First-principles data

delta-gallium monoselenide, 2D sheet, 2 ML | r2SCAN+D4 | electron effective mass: 0.16 mₑ
SnSSe (P21/m) | HSE06 | computed E_gap: 1.46 eV; vs experiment: SnSSe (alloy, P-3m1): band gap 1.59 eV (nanostructure, diffuse reflectance)
Ca2MgWO6 (P21/c) | SCAN (remark: doubtful: it includes the strain energy of another functional's geometry) | heat of formation: -3.05 eV atom⁻¹
LiCoPO4 (lithium cobalt(II) phosphate) (#82), (100)-oriented surface, film 4.8 angstroms in thickness | PBEsol | maximum local spin moment: 2.527 μ_B
IrCuAl4 (#97), Ni_Ir center, site fraction 1/4 | PBEsol | near-Fermi-level density of states (DOS, window half-width ≈ 0.4 eV): 0.389 states/eV per atom
PtS2 (platinum disulphide) (#164), 2D sheet, 3 ML | LDA | ionization energy: 5.60 eV
CdMnTe2 (#31), (100)-oriented surface, film 9.2 angstroms in thickness | PET-OMat-S (machine-learned potential) (remark: not the ground state) | surface formation energy: 0.21 J m⁻²
BN (boron nitride) (#216), B_i⁰ center, 32-atom cell, B-rich growth conditions | SevenNet-0 (machine-learned potential) | defect formation energy: 5.71 eV
RuCoNi (#11), (001)-oriented surface, film 12.3 angstroms in thickness | r2SCAN+rVV10 (remark: doubtful) | work function: 5.46 eV
Bi2Sb2Se3Te3 (#8), (010)-oriented surface, film 8.4 angstroms in thickness | PBEsol | computed E_gap: 0.82 eV
ScInAlN3 (#156), Sc_Al⁰ center, in-plane strain: -1.5% biaxial, plane: (0001), cell size: 24 atoms, μi = μi(pure element) | PBEsol | defect formation energy: -1.25 eV
WSSe (P-3m1), sheet, 3 layers | PBE+D3(BJ) (remark: doubtful) | ionization energy: 5.17 eV
Bi3Sb (#8), (010)-oriented surface, film 6.8 angstroms in thickness | PBEsol | near-Fermi-level density of states (DOS, window half-width ≈ 0.2 eV): 0.268 states/eV per atom
Zn3SiSe (#156) | r2SCAN+D3(BJ) | near-Fermi-level density of states (DOS, window half-width ≈ 0.2 eV): 0.148 states/eV per atom
ReCoP (#62), (001)-oriented surface, film 10.1 angstroms in thickness | PBE | surface formation energy: 2.22 J m⁻²
HfZrTiN3 (#156), V_Hf⁰ center, supercell of 24 atoms | PBE | near-Fermi-level density of states (DOS, window half-width ≈ 0.4 eV): 0.318 states/eV per atom
GeSe (germanium(II) selenide), 2D sheet | PBEsol | E_vac − E_CBM: 3.51 eV
orthorhombic Ti3Sn, (001)-oriented surface, film 4.7 angstroms in thickness | PBEsol | average nearest-neighbour interatomic distance: 2.705 Å | film thickness measured between the outermost atomic centers: 2.975 Å | shortest nearest-neighbor distance: 2.639 Å
rhombohedral Bi2Te3 (R-3m) | HSE06 | computed E_gap: 0.78 eV; vs experiment: band gap 0.13 eV (trigonal)
PtAgCuIn (#47) | revPBE | near-Fermi-level density of states (DOS, window half-width ≈ 0.4 eV): 0.365 states/eV per atom
Hf2S (P63/mmc) | PBE | near-Fermi-level density of states (DOS, window half-width ≈ 0.4 eV): 0.420 states/eV per atom
In2GaAlSbAs3 (Pmm2) | PET-OMat-S (machine-learned potential) | longitudinal sound velocity vl (polycrystalline): 4.219 km/s | polycrystalline transverse sound velocity: 2.385 km/s | θD^el: 260.0 K
TiPdSi2 (#31), (010)-oriented surface, film 11.4 angstroms in thickness | PBE | near-Fermi-level density of states (DOS, window half-width ≈ 0.2 eV): 0.578 states/eV per atom
TaNbAl6 (C2/m), (010) surface, 3.8 Å film | MACE-MPA-0 (machine-learned potential) | surface formation energy: 1.99 J m⁻²